Relaxed structures from a DFT study of interstitial K in BN (F-43m)

They can include metastable forms and reference structures, such as a clean host or a free molecule. Learned potentials proposed many of the starting structures, and made any amorphous part.

A periodic cell (B140KN140, net moment 1 μB), relaxed in r2SCAN with forces of up to 0.17 eV/Å left:
281
Lattice="0 -10.829 -7.2194 10.829 7.2194 0 7.2194 0 10.829" pbc="T T T"
N 0.918 -9.933 -6.315
N 2.719 -8.124 -6.32
N 9.931 -4.496 -6.299
B 3.615 -9.021 -5.406
B 1.819 -7.221 -5.419
B 5.413 -7.22 -5.407
B 7.215 -5.403 -5.398
B 9.02 -3.609 -5.41
B 10.864 -1.824 -5.421
N 2.708 -9.921 -4.501
N 0.915 -8.126 -4.514
N 4.511 -8.119 -4.502
N 2.706 -6.324 -4.51
N 6.312 -6.314 -4.501
N 4.499 -4.53 -4.512
N 8.114 -4.5 -4.498
N 6.306 -2.714 -4.509
N 9.924 -2.696 -4.506
B 1.807 -9.02 -3.602
B 3.605 -7.221 -3.602
B 7.215 -7.215 -3.599
B 1.789 -5.426 -3.6
B 5.404 -5.42 -3.602
B 9.014 -5.402 -3.595
B 3.557 -3.664 -3.602
B 7.2 -3.606 -3.603
B 10.82 -3.599 -3.596
B 5.319 -1.901 -3.567
B 9.018 -1.78 -3.621
B 10.848 0.017 -3.613
K 7.181 -0.035 -2.965
N 2.704 -8.121 -2.697
N 6.316 -8.121 -2.699
N 4.505 -6.322 -2.696
N 8.117 -6.312 -2.696
N 2.675 -4.545 -2.693
N 6.302 -4.518 -2.693
N 9.911 -4.495 -2.696
N 4.405 -2.817 -2.697
N 8.081 -2.685 -2.702
N 11.722 -2.695 -2.7
N 9.916 -0.86 -2.711
N 11.726 0.907 -2.695
N 10.056 2.836 -2.577
N 8.526 1.308 -2.497
N 5.915 -1.303 -2.385
B 3.608 -9.023 -1.798
B 5.411 -7.222 -1.797
B 9.021 -7.216 -1.799
B 3.59 -5.434 -1.789
B 7.212 -5.415 -1.793
B 10.817 -5.399 -1.797
B 5.369 -3.662 -1.774
B 1.801 -3.612 -1.782
B 9.008 -3.595 -1.796
B 12.628 -3.6 -1.799
B 3.567 -1.843 -1.774
B 10.819 -1.791 -1.798
B 12.624 0.002 -1.794
B 10.858 1.866 -1.771
B 7.108 -1.929 -1.704
B 5.293 -0.105 -1.706
B 9.15 0.121 -1.747
B 7.342 1.938 -1.75
N 4.511 -8.126 -0.894
N 8.126 -8.123 -0.898
N 2.7 -6.328 -0.883
N 6.314 -6.323 -0.891
N 9.928 -6.316 -0.899
N 4.49 -4.544 -0.873
N 8.117 -4.516 -0.89
N 11.725 -4.504 -0.9
N 2.691 -2.719 -0.869
N 9.913 -2.695 -0.902
N 13.534 -2.707 -0.898
N 0.916 -0.893 -0.891
N 8.104 -0.888 -0.891
N 11.727 -0.901 -0.891
N 6.332 0.892 -0.893
N 9.948 4.559 -0.857
N 6.286 -2.806 -0.796
N 4.42 -0.927 -0.796
N 10 0.93 -0.81
N 11.765 2.72 -0.848
N 8.15 2.791 -0.813
B 5.417 -9.03 0.001
B 3.605 -7.229 0.009
B 7.224 -7.224 0.003
B 5.408 -5.434 0.021
B 9.026 -5.417 0.003
B 12.635 -5.409 -0.002
B 3.599 -3.621 0.027
B 10.822 -3.605 0
B 14.44 -3.614 -0.002
B 1.798 -1.801 0.024
B 9.012 -1.795 0.003
B 12.629 -1.809 0.002
B 0.01 -0.001 0.004
B 7.219 0.004 0.014
B 10.853 0.007 0.043
B 5.428 1.802 0.001
B 9.045 1.834 0.049
B 12.642 1.807 0.029
B 7.228 3.645 0.042
B 10.84 3.63 0.027
B 9.033 5.433 0.02
B 7.211 -3.653 0.052
B 5.386 -1.834 0.061
B 3.575 0 0.05
N 6.322 -8.128 0.904
N 4.509 -6.33 0.918
N 8.129 -6.324 0.904
N 11.743 -6.322 0.898
N 2.71 -4.514 0.932
N 6.315 -4.544 0.938
N 9.928 -4.514 0.902
N 13.538 -4.516 0.899
N 4.497 -2.724 0.943
N 8.12 -2.714 0.915
N 11.725 -2.711 0.901
N 15.343 -2.715 0.899
N 2.686 -0.896 0.938
N 6.31 -0.908 0.919
N 9.922 -0.904 0.913
N 13.533 -0.912 0.908
N 4.513 0.907 0.915
N 8.122 0.911 0.919
N 11.745 0.902 0.935
N 6.318 2.714 0.916
N 9.933 2.729 0.935
N 8.123 4.541 0.935
N 11.731 4.527 0.929
B 7.233 -9.033 1.794
B 5.418 -7.232 1.805
B 9.045 -7.227 1.794
B 7.226 -5.429 1.816
B 10.837 -5.419 1.801
B 5.415 -3.621 1.826
B 9.026 -3.613 1.809
B 12.63 -3.619 1.798
B 16.251 -3.623 1.795
B 3.6 -1.794 1.821
B 7.218 -1.807 1.813
B 10.819 -1.812 1.805
B 14.435 -1.822 1.796
B 1.802 0.003 1.825
B 5.414 0.005 1.814
B 9.017 0.001 1.81
B 12.63 -0.007 1.811
B 7.219 1.811 1.816
B 10.824 1.812 1.817
B 14.439 1.8 1.816
B 9.022 3.627 1.828
B 12.629 3.621 1.816
B 10.825 5.428 1.824
N 6.328 -9.943 2.69
N 8.15 -8.129 2.685
N 6.324 -6.329 2.714
N 9.942 -6.323 2.698
N 4.513 -4.517 2.722
N 8.128 -4.519 2.709
N 11.731 -4.518 2.704
N 15.344 -4.52 2.701
N 6.319 -2.71 2.714
N 9.925 -2.714 2.71
N 13.529 -2.722 2.695
N 4.511 -0.892 2.714
N 8.119 -0.904 2.713
N 11.72 -0.912 2.702
N 15.343 -0.921 2.696
N 6.317 0.907 2.716
N 9.914 0.904 2.707
N 13.53 0.898 2.707
N 8.119 2.715 2.72
N 11.717 2.719 2.707
N 9.92 4.528 2.726
N 13.528 4.538 2.707
N 11.721 6.332 2.726
B 9.041 -9.024 3.605
B 7.268 -7.23 3.572
B 10.841 -7.225 3.605
B 5.438 -5.402 3.608
B 9.04 -5.42 3.603
B 12.633 -5.419 3.608
B 7.226 -3.61 3.61
B 10.825 -3.619 3.61
B 14.435 -3.633 3.591
B 5.418 -1.793 3.609
B 9.02 -1.811 3.612
B 12.616 -1.826 3.591
B 16.255 -1.84 3.572
B 3.61 0.009 3.617
B 7.22 0.001 3.615
B 10.806 -0.005 3.594
B 14.418 -0.03 3.569
B 5.414 1.807 3.617
B 9.019 1.808 3.615
B 12.605 1.814 3.58
B 10.818 3.622 3.618
B 14.436 3.655 3.581
B 12.626 5.433 3.619
N 17.224 -0.951 4.425
N 13.493 2.785 4.43
N 8.148 -6.321 4.492
N 11.733 -6.324 4.51
N 6.325 -4.512 4.51
N 9.928 -4.519 4.51
N 13.53 -4.517 4.512
N 4.515 -2.683 4.497
N 8.121 -2.711 4.513
N 11.724 -2.718 4.509
N 15.339 -2.744 4.474
N 6.321 -0.899 4.515
N 9.921 -0.909 4.51
N 13.516 -0.927 4.473
N 4.513 0.906 4.519
N 8.123 0.903 4.516
N 11.695 0.901 4.473
N 15.32 0.871 4.476
N 9.923 2.713 4.517
N 11.714 4.534 4.517
N 13.531 6.329 4.517
B 14.435 -1.849 5.347
B 16.448 -0.094 5.312
B 12.592 -0.004 5.346
B 14.351 2.008 5.315
B 7.252 -5.408 5.405
B 10.827 -5.425 5.413
B 5.429 -3.579 5.406
B 9.02 -3.615 5.418
B 12.623 -3.62 5.415
B 7.224 -1.806 5.421
B 10.822 -1.817 5.414
B 5.418 0.001 5.417
B 9.026 -0.004 5.415
B 7.221 1.805 5.419
B 10.822 1.802 5.408
B 12.613 3.647 5.406
B 14.441 5.429 5.412
B 14.907 0.466 6.025
N 15.43 -0.959 6.088
N 13.482 0.992 6.085
N 17.221 0.863 6.236
N 15.309 2.782 6.236
N 8.126 -4.514 6.321
N 6.326 -2.701 6.32
N 9.917 -2.719 6.316
N 8.129 -0.901 6.318
N 11.729 -0.912 6.317
N 6.321 0.902 6.32
N 9.933 0.899 6.317
N 11.739 2.709 6.312
N 13.534 4.528 6.311
N 15.345 6.32 6.317
B 15.924 1.483 6.855
B 9.033 -1.804 7.227
B 7.228 -0.004 7.219
B 10.836 -0.013 7.218
B 9.034 1.8 7.217
B 12.661 1.804 7.201
B 10.837 3.608 7.218
B 14.463 3.635 7.211
B 16.256 5.413 7.22
B 7.224 -3.61 7.256
N 8.153 -2.681 8.135
N 6.328 -0.904 8.121
N 9.936 -0.905 8.131
N 8.134 0.899 8.119
N 11.758 0.869 8.118
N 9.946 2.699 8.115
N 13.582 2.704 8.111
N 15.36 4.518 8.124
B 7.239 -1.794 9.037
B 9.036 0 9.029
B 10.85 1.797 9.022
B 12.651 3.606 9.023
B 14.45 5.408 9.021
B 16.311 3.647 9.053
N 9.936 0.903 9.931
N 11.749 2.7 9.919
N 13.542 4.514 9.93

A periodic cell (B140KN140, charge -3), relaxed in r2SCAN with forces of up to 0.14 eV/Å left:
281
Lattice="0 -10.829 -7.2194 10.829 7.2194 0 7.2194 0 10.829" pbc="T T T"
B 10.827 -3.603 -7.209
N 0.894 -9.963 -6.284
N 2.724 -8.133 -6.291
N 9.915 -4.521 -6.311
B 3.608 -9.025 -5.407
B 1.84 -7.158 -5.37
B 5.422 -7.226 -5.399
B 7.211 -5.425 -5.409
B 9.004 -3.63 -5.399
B 10.759 -1.843 -5.373
N 2.704 -9.93 -4.506
N 0.889 -8.113 -4.506
N 4.521 -8.132 -4.503
N 6.322 -6.326 -4.504
N 4.526 -4.5 -4.499
N 8.11 -4.53 -4.506
N 6.304 -2.71 -4.508
N 2.767 -6.308 -4.445
N 9.914 -2.769 -4.45
B 1.793 -9.018 -3.617
B 3.624 -7.214 -3.593
B 7.223 -7.23 -3.611
B 1.815 -5.391 -3.591
B 5.415 -5.412 -3.609
B 9.025 -5.424 -3.609
B 3.617 -3.599 -3.604
B 7.213 -3.607 -3.616
B 10.821 -3.631 -3.596
B 5.413 -1.804 -3.608
B 9.003 -1.807 -3.604
B 10.823 0.004 -3.62
N 2.705 -8.124 -2.705
N 6.314 -8.14 -2.731
N 4.506 -6.315 -2.716
N 8.127 -6.329 -2.721
N 2.711 -4.491 -2.696
N 6.311 -4.504 -2.726
N 9.938 -4.524 -2.717
N 4.515 -2.703 -2.708
N 8.113 -2.69 -2.725
N 11.731 -2.709 -2.703
N 6.304 -0.902 -2.695
N 9.921 -0.902 -2.706
N 8.116 0.905 -2.701
N 11.727 0.912 -2.708
B 10.872 -5.427 -1.851
B 9.023 -3.579 -1.851
B 3.609 -9.026 -1.805
B 5.388 -7.218 -1.841
B 3.607 -5.404 -1.811
B 7.211 -5.402 -1.837
B 1.804 -3.591 -1.802
B 5.416 -3.605 -1.812
B 12.635 -3.606 -1.803
B 3.62 -1.805 -1.807
B 7.214 -1.804 -1.811
B 10.827 -1.805 -1.809
B 5.419 -0.01 -1.803
B 9.022 -0.002 -1.81
B 12.626 0.005 -1.818
B 7.219 1.803 -1.806
B 10.825 1.811 -1.812
N 6.247 -6.32 -1.001
N 10.024 -6.322 -1.013
N 8.134 -4.433 -1.011
N 4.507 -8.124 -0.915
N 2.686 -6.31 -0.928
N 4.503 -4.496 -0.92
N 11.74 -4.514 -0.909
N 2.705 -2.695 -0.905
N 6.321 -2.701 -0.919
N 9.929 -2.706 -0.912
N 13.537 -2.706 -0.9
N 0.906 -0.897 -0.899
N 4.54 -0.928 -0.902
N 8.122 -0.906 -0.905
N 11.729 -0.901 -0.908
N 6.323 0.896 -0.901
N 9.925 0.904 -0.906
N 8.12 2.707 -0.9
N 11.724 2.718 -0.909
N 9.921 4.517 -0.902
B 7.209 -7.242 -0.201
B 9.066 -5.39 -0.212
B 5.441 -8.998 0.012
B 3.588 -7.21 -0.032
B 5.41 -5.411 -0.027
B 12.632 -5.418 0.001
B 3.607 -3.597 -0.011
B 7.226 -3.612 -0.028
B 10.818 -3.627 0
B 14.445 -3.6 0.006
B 1.805 -1.793 -0.001
B 5.425 -1.814 -0.011
B 9.025 -1.817 -0.005
B 12.631 -1.807 -0.002
B 3.653 -0.039 -0.001
B 7.222 -0.008 -0.003
B 10.829 -0.002 -0.009
B 5.418 1.796 0.002
B 9.024 1.803 -0.005
B 12.627 1.813 -0.016
B 7.215 3.606 0.002
B 10.824 3.617 -0.006
B 9.018 5.417 0.002
N 8.151 -6.309 0.209
N 4.444 -6.304 0.827
N 6.366 -8.076 0.901
N 11.736 -6.324 0.9
N 2.687 -4.494 0.881
N 6.302 -4.459 0.855
N 9.904 -4.544 0.891
N 13.539 -4.511 0.903
N 4.5 -2.686 0.889
N 8.124 -2.713 0.895
N 11.727 -2.715 0.897
N 15.351 -2.695 0.907
N 2.71 -0.907 0.907
N 6.323 -0.909 0.897
N 9.93 -0.907 0.893
N 13.529 -0.903 0.893
N 4.528 0.89 0.91
N 8.126 0.896 0.898
N 11.731 0.904 0.889
N 6.323 2.7 0.907
N 9.926 2.706 0.895
N 8.118 4.506 0.904
N 11.723 4.519 0.895
B 8.061 -6.382 1.539
B 7.306 -9.078 1.793
B 5.36 -7.133 1.791
B 3.589 -5.385 1.785
B 10.814 -5.446 1.819
B 5.392 -3.586 1.787
B 9.001 -3.632 1.815
B 12.631 -3.615 1.805
B 16.251 -3.597 1.817
B 3.602 -1.796 1.798
B 7.22 -1.818 1.799
B 10.83 -1.813 1.799
B 14.447 -1.795 1.812
B 1.794 -0.006 1.814
B 5.419 -0.006 1.802
B 9.029 -0.012 1.795
B 12.64 0.002 1.795
B 7.223 1.796 1.802
B 10.834 1.802 1.791
B 9.024 3.605 1.801
B 12.627 3.623 1.791
B 10.823 5.417 1.803
B 9.136 -7.412 1.988
B 7.029 -5.307 1.984
N 8.404 -8.532 2.557
N 5.908 -6.036 2.556
N 6.316 -9.936 2.722
N 11.735 -4.514 2.708
N 15.332 -4.52 2.707
N 4.414 -4.408 2.707
N 6.308 -2.691 2.708
N 9.936 -2.708 2.702
N 13.531 -2.712 2.703
N 4.509 -0.899 2.706
N 8.128 -0.915 2.695
N 11.738 -0.903 2.696
N 15.328 -0.898 2.716
N 6.323 0.889 2.7
N 9.935 0.893 2.69
N 13.533 0.911 2.695
N 8.128 2.696 2.699
N 11.736 2.707 2.688
N 9.928 4.505 2.7
N 13.513 4.542 2.695
N 11.727 6.31 2.712
N 10.003 -6.334 2.803
N 8.11 -4.439 2.798
B 9.081 -9.147 3.617
K 7.226 -7.215 3.588
B 5.291 -5.352 3.611
B 12.625 -5.427 3.619
B 7.215 -3.582 3.648
B 10.856 -3.589 3.616
B 14.411 -3.635 3.616
B 5.409 -1.802 3.608
B 9.031 -1.813 3.607
B 12.646 -1.8 3.607
B 3.605 0.003 3.608
B 7.225 -0.02 3.594
B 10.841 -0.006 3.598
B 14.443 0.006 3.611
B 5.417 1.796 3.603
B 9.035 1.788 3.591
B 12.642 1.807 3.598
B 10.842 3.603 3.59
B 14.4 3.656 3.601
B 12.633 5.422 3.593
B 10.855 -7.231 3.655
B 9.075 -5.362 3.711
B 16.201 -1.842 3.674
N 11.757 -6.324 4.548
N 6.306 -4.486 4.536
N 13.518 -4.533 4.516
N 10.003 -4.437 4.54
N 15.27 -2.775 4.52
N 4.501 -2.689 4.518
N 8.127 -2.681 4.537
N 11.755 -2.689 4.51
N 6.316 -0.902 4.51
N 9.941 -0.907 4.5
N 13.534 -0.901 4.511
N 4.51 0.898 4.509
N 8.131 0.868 4.474
N 11.742 0.898 4.497
N 15.3 0.905 4.538
N 9.947 2.688 4.477
N 13.529 2.716 4.508
N 11.76 4.509 4.476
N 13.534 6.321 4.511
N 8.38 -6.048 4.79
N 16.872 -1.165 4.778
B 10.854 -5.399 5.442
B 5.415 -3.604 5.421
B 9.044 -3.578 5.44
B 12.635 -3.609 5.417
B 7.224 -1.8 5.419
B 10.845 -1.798 5.412
B 14.419 -1.815 5.426
B 5.413 0.002 5.415
B 9.036 -0.012 5.398
B 12.642 0 5.409
B 7.228 1.761 5.368
B 10.844 1.796 5.398
B 14.43 1.801 5.42
B 9.051 3.585 5.377
B 12.64 3.605 5.402
B 14.437 5.422 5.417
B 7.274 -5.367 5.459
B 16.197 -0.057 5.452
N 8.13 2.621 6.209
N 6.311 -2.689 6.33
N 9.945 -2.686 6.328
N 8.129 -0.912 6.301
N 11.742 -0.901 6.312
N 6.318 0.895 6.304
N 9.947 0.887 6.292
N 13.527 0.905 6.323
N 17.147 0.9 6.321
N 11.749 2.7 6.296
N 15.335 2.711 6.323
N 13.536 4.512 6.316
N 15.337 6.324 6.322
N 8.127 -4.434 6.39
N 15.272 -0.9 6.378
B 7.223 -3.574 7.247
B 9.034 -1.795 7.221
B 7.23 -0.016 7.194
B 10.842 -0.002 7.21
B 14.413 -0.002 7.24
B 9.034 1.793 7.19
B 12.636 1.8 7.211
B 16.246 1.801 7.211
B 10.839 3.603 7.193
B 14.437 3.608 7.219
B 16.241 5.423 7.225
N 8.123 -2.678 8.141
N 6.314 -0.9 8.123
N 9.945 -0.911 8.113
N 8.136 0.836 8.052
N 11.755 0.886 8.113
N 9.986 2.685 8.076
N 13.537 2.705 8.121
N 17.14 2.717 8.128
N 15.336 4.513 8.124
B 7.221 -1.785 9.032
B 9.053 -0.014 9.015
B 10.854 1.779 9.011
B 12.629 3.602 9.027
B 16.24 3.613 9.024
B 14.436 5.413 9.026
N 10.029 0.805 9.935
N 11.75 2.693 9.934
N 13.534 4.506 9.93

A periodic cell (B140KN140, charge -2, net moment 1 μB), relaxed in r2SCAN with forces of up to 0.13 eV/Å left:
281
Lattice="0 -10.829 -7.2194 10.829 7.2194 0 7.2194 0 10.829" pbc="T T T"
B 10.828 -3.604 -7.21
N 0.894 -9.957 -6.29
N 2.723 -8.133 -6.296
N 9.916 -4.519 -6.313
B 3.608 -9.026 -5.407
B 1.836 -7.161 -5.37
B 5.42 -7.228 -5.402
B 7.211 -5.425 -5.412
B 9.004 -3.63 -5.4
B 10.759 -1.844 -5.369
N 2.703 -9.929 -4.506
N 0.888 -8.114 -4.506
N 4.52 -8.132 -4.504
N 6.32 -6.326 -4.506
N 4.524 -4.503 -4.501
N 8.11 -4.53 -4.506
N 6.304 -2.712 -4.508
N 2.765 -6.309 -4.448
N 9.914 -2.771 -4.447
B 1.793 -9.018 -3.616
B 3.623 -7.216 -3.593
B 7.22 -7.231 -3.614
B 1.814 -5.394 -3.591
B 5.414 -5.414 -3.61
B 9.025 -5.423 -3.612
B 3.616 -3.601 -3.605
B 7.213 -3.608 -3.616
B 10.821 -3.63 -3.594
B 5.413 -1.806 -3.608
B 9.004 -1.81 -3.601
B 10.823 0.004 -3.619
N 2.705 -8.123 -2.704
N 6.314 -8.138 -2.727
N 4.509 -6.315 -2.712
N 8.126 -6.328 -2.72
N 2.711 -4.493 -2.697
N 6.311 -4.506 -2.724
N 9.936 -4.526 -2.712
N 4.515 -2.705 -2.708
N 8.112 -2.697 -2.718
N 11.73 -2.709 -2.702
N 6.304 -0.904 -2.695
N 9.92 -0.903 -2.705
N 8.116 0.905 -2.701
N 11.726 0.911 -2.708
B 3.607 -9.026 -1.806
B 5.388 -7.22 -1.837
B 3.604 -5.405 -1.811
B 7.209 -5.403 -1.844
B 10.868 -5.425 -1.846
B 1.803 -3.593 -1.802
B 5.414 -3.604 -1.812
B 9.024 -3.583 -1.845
B 12.635 -3.605 -1.805
B 3.619 -1.808 -1.807
B 7.214 -1.803 -1.81
B 10.827 -1.803 -1.81
B 5.421 -0.013 -1.802
B 9.022 -0.001 -1.81
B 12.624 0.005 -1.818
B 7.22 1.803 -1.805
B 10.824 1.811 -1.812
N 6.26 -6.317 -0.986
N 10.007 -6.324 -0.995
N 8.13 -4.449 -0.992
N 4.507 -8.123 -0.913
N 2.686 -6.31 -0.926
N 4.502 -4.496 -0.919
N 11.739 -4.514 -0.908
N 2.705 -2.696 -0.904
N 6.32 -2.7 -0.918
N 9.928 -2.707 -0.91
N 13.537 -2.706 -0.9
N 0.906 -0.898 -0.9
N 4.538 -0.927 -0.901
N 8.122 -0.905 -0.905
N 11.728 -0.901 -0.908
N 6.322 0.895 -0.9
N 9.924 0.904 -0.906
N 8.119 2.707 -0.901
N 11.723 2.717 -0.908
N 9.921 4.517 -0.902
B 7.184 -7.267 -0.198
B 9.089 -5.366 -0.207
B 5.433 -9.006 0.008
B 3.584 -7.21 -0.032
B 5.397 -5.404 -0.026
B 12.636 -5.416 0
B 3.602 -3.596 -0.009
B 7.22 -3.598 -0.026
B 10.825 -3.619 -0.003
B 14.444 -3.601 0.004
B 1.803 -1.794 0
B 5.422 -1.811 -0.009
B 9.025 -1.811 -0.005
B 12.631 -1.805 -0.003
B 3.651 -0.041 0.001
B 7.222 -0.007 -0.002
B 10.828 0 -0.009
B 5.42 1.794 0.004
B 9.023 1.803 -0.005
B 12.624 1.814 -0.015
B 7.216 3.605 0.002
B 10.823 3.617 -0.006
B 9.018 5.417 0.001
N 8.15 -6.31 0.253
N 4.442 -6.302 0.829
N 6.366 -8.076 0.898
N 11.738 -6.324 0.899
N 2.685 -4.493 0.883
N 9.905 -4.543 0.888
N 13.539 -4.511 0.902
N 6.296 -4.449 0.853
N 4.496 -2.684 0.891
N 8.122 -2.71 0.895
N 11.727 -2.714 0.896
N 15.351 -2.694 0.906
N 2.708 -0.906 0.907
N 6.322 -0.908 0.899
N 9.929 -0.906 0.894
N 13.529 -0.902 0.893
N 4.526 0.89 0.91
N 8.125 0.897 0.899
N 11.729 0.905 0.891
N 6.322 2.699 0.907
N 9.925 2.707 0.896
N 8.117 4.507 0.903
N 11.722 4.519 0.896
B 8.061 -6.38 1.539
B 7.308 -9.086 1.785
B 5.352 -7.13 1.785
B 10.823 -5.443 1.815
B 5.379 -3.574 1.792
B 9.003 -3.623 1.812
B 12.633 -3.614 1.803
B 16.252 -3.598 1.815
B 3.597 -1.794 1.801
B 7.218 -1.813 1.801
B 10.829 -1.81 1.798
B 14.447 -1.794 1.811
B 1.793 -0.004 1.814
B 5.417 -0.005 1.804
B 9.028 -0.009 1.796
B 12.637 0.003 1.795
B 7.222 1.796 1.802
B 10.832 1.803 1.792
B 14.41 1.836 1.787
B 9.024 3.606 1.8
B 12.624 3.624 1.793
B 10.823 5.419 1.802
B 9.171 -7.432 1.966
B 7.011 -5.273 1.968
N 8.416 -8.514 2.539
N 5.924 -6.024 2.541
N 6.322 -9.931 2.718
N 11.734 -4.515 2.704
N 15.334 -4.518 2.706
N 4.414 -4.413 2.709
N 6.305 -2.691 2.709
N 9.933 -2.709 2.7
N 13.531 -2.711 2.701
N 4.507 -0.898 2.707
N 8.126 -0.913 2.697
N 11.736 -0.903 2.697
N 15.332 -0.893 2.714
N 6.322 0.891 2.702
N 9.933 0.894 2.692
N 13.53 0.911 2.696
N 8.126 2.698 2.7
N 11.733 2.708 2.691
N 9.926 4.506 2.701
N 13.511 4.542 2.699
N 11.725 6.312 2.712
N 9.995 -6.337 2.786
N 8.106 -4.446 2.784
B 9.084 -9.139 3.621
K 7.208 -7.236 3.582
B 12.626 -5.427 3.616
B 5.298 -5.349 3.617
B 7.209 -3.58 3.648
B 10.855 -3.59 3.614
B 14.412 -3.635 3.614
B 5.405 -1.799 3.61
B 9.029 -1.812 3.606
B 12.645 -1.8 3.606
B 3.603 0.003 3.609
B 7.223 -0.017 3.596
B 10.839 -0.005 3.598
B 14.441 0.007 3.611
B 5.415 1.795 3.603
B 9.033 1.789 3.591
B 12.639 1.808 3.599
B 10.84 3.605 3.591
B 14.397 3.655 3.604
B 12.63 5.424 3.596
B 10.857 -7.235 3.654
B 9.071 -5.367 3.712
B 16.201 -1.842 3.677
N 11.752 -6.325 4.541
N 6.305 -4.488 4.532
N 13.518 -4.533 4.514
N 9.998 -4.443 4.534
N 15.271 -2.774 4.518
N 4.499 -2.69 4.518
N 8.125 -2.685 4.532
N 11.752 -2.691 4.509
N 6.315 -0.902 4.51
N 9.939 -0.908 4.5
N 13.534 -0.901 4.51
N 4.509 0.898 4.51
N 8.129 0.873 4.48
N 11.74 0.898 4.498
N 15.305 0.905 4.534
N 9.943 2.69 4.481
N 13.528 2.716 4.509
N 11.753 4.509 4.484
N 13.533 6.322 4.512
N 8.37 -6.059 4.78
N 16.873 -1.166 4.783
B 10.851 -5.402 5.44
B 5.412 -3.603 5.422
B 9.042 -3.582 5.439
B 12.634 -3.61 5.416
B 7.221 -1.802 5.418
B 10.844 -1.8 5.411
B 14.419 -1.816 5.426
B 5.411 0.001 5.414
B 9.035 -0.014 5.398
B 12.642 0 5.409
B 7.225 1.763 5.372
B 10.845 1.795 5.397
B 14.431 1.802 5.42
B 9.049 3.585 5.37
B 12.641 3.606 5.403
B 14.436 5.422 5.417
B 7.271 -5.371 5.459
B 16.197 -0.058 5.457
N 8.131 2.634 6.224
N 6.311 -2.691 6.328
N 9.943 -2.689 6.326
N 8.128 -0.914 6.3
N 11.742 -0.903 6.311
N 6.318 0.896 6.305
N 9.947 0.886 6.292
N 13.528 0.904 6.322
N 17.146 0.899 6.322
N 11.75 2.7 6.296
N 15.335 2.71 6.322
N 13.536 4.513 6.316
N 15.337 6.324 6.321
N 8.126 -4.439 6.385
N 15.271 -0.902 6.38
B 7.222 -3.577 7.245
B 9.033 -1.799 7.219
B 7.228 -0.022 7.193
B 10.844 -0.007 7.21
B 14.413 -0.003 7.242
B 9.04 1.779 7.189
B 12.64 1.799 7.211
B 16.246 1.802 7.212
B 10.854 3.599 7.193
B 14.438 3.608 7.219
B 16.241 5.422 7.224
N 8.122 -2.681 8.139
N 6.314 -0.9 8.121
N 9.945 -0.914 8.112
N 8.138 0.834 8.051
N 11.756 0.883 8.112
N 9.996 2.68 8.071
N 13.537 2.704 8.121
N 17.14 2.716 8.128
N 15.336 4.513 8.123
B 7.22 -1.788 9.031
B 9.054 -0.022 9.015
B 10.866 1.766 9.014
B 12.634 3.6 9.026
B 16.24 3.613 9.024
B 14.437 5.413 9.025
N 10.024 0.806 9.935
N 11.75 2.691 9.932
N 13.534 4.506 9.928
